{"compound": "lead scandium niobate", "space_group": "R-3", "method": "DFT (LDA)", "theoretical E_g (direct) [eV]": 2.706, "experimental value": "Pb2ScNbO6 (alloy, Pm-3m): band gap 3.2 eV (optical absorption edge)"}
{"compound": "Hf2V3Mn", "space_group": "R-3m", "method": "optPBE-vdW", "density of states N(E) averaged over approximately E_F ± 0.2 eV [states/eV per atom]": 1.300}
{"compound": "Ag5Y", "space_group": "P4/mmm", "method": "DFT-PBEsol", "remark": "without LO-TO splitting", "highest optical phonon frequency at Γ [cm⁻¹]": 158}
{"compound": "Mg5ZnO6", "space_group": "P-3m1", "system": "at a pressure of 20 GPa", "method": "PBEsol+D3", "theoretical E_g (direct) [eV]": 4.335}
{"compound": "IrWO4", "space_group": "I41md", "method": "HSE12s", "mean atomic volume [Å3/atom]": 10.9}
{"compound": "TaRu2Cu", "space_group": "Fm-3m", "system": "in the TaRu2Al lattice", "method": "DFT (LDA)", "density of states N(E) averaged over approximately E_F ± 0.2 eV [states/eV per atom]": 1.248, "average Fermi velocity [10⁵ m/s]": 3.035}
{"compound": "HfV2O4", "space_group": "Imma", "method": "optPBE-vdW", "remark": "doubtful: it includes the strain energy of another functional's geometry", "E_form [eV/atom]": -2.69}
{"compound": "B3 beryllium selenide", "system": "(110) biaxial strain, ε_∥ = +1.6%, ε_⊥ = 0", "method": "DFT (LDA)", "E(ε) − E(0) [meV/atom]": 5.023, "average of the two in-plane principal stresses (tension taken as positive) [GPa]": 3.153}
{"compound": "HfIrCu2", "space_group": "P4/mmm", "method": "vdW-DF3-opt2", "mean atomic volume [Å3/atom]": 14.4}
{"compound": "Mg6AuAg", "space_group": "I4/mmm", "method": "hybrid DFT (HSE06)", "density of states N(E) averaged over approximately E_F ± 0.2 eV [states/eV per atom]": 0.276}
{"compound": "trigonal BaSi2", "space_group": "P-3m1", "method": "DFT-PBEsol", "density of states N(E) averaged over approximately E_F ± 0.2 eV [states/eV per atom]": 0.380, "average Fermi velocity [10⁵ m/s]": 5.870}
{"compound": "ordered Sc2Si0.5Ge0.5S", "space_group": "I-4m2", "method": "PET-OMat-S (machine-learned potential)", "isotropic shear modulus μ (Hill approximation) [GPa]": 52.73, "aggregate Young's modulus Y (VRH) [GPa]": 129.6, "second-order elastic constant C11 [GPa]": 188.3, "second-order elastic constant C12 [GPa]": 27.94, "second-order elastic constant C13 [GPa]": 23.94, "second-order elastic constant C33 [GPa]": 189.9}
{"compound": "Ir2RhCu", "space_group": "P4mm", "method": "optB88-vdW", "density of states N(E) averaged over approximately E_F ± 0.2 eV [states/eV per atom]": 0.783, "average Fermi velocity [10⁵ m/s]": 4.549}
{"compound": "Gd3CuO6", "space_group": "P-1", "method": "LDA+U", "hole effective mass (harmonic mean over directions) [m_e]": 1.177, "largest on-site spin moment [μB]": 6.906}
{"compound": "ZrTiNbN3", "space_group": "Imm2", "method": "TM", "mean atomic volume [Å3/atom]": 10.8}
{"compound": "SrAgO2", "space_group": "C2/m", "method": "DFT (r2SCAN)", "shortest Ag–neighbor distance in the first coordination shell [Å]": 2.052, "first-shell Ag bond distance (max.) [Å]": 2.091}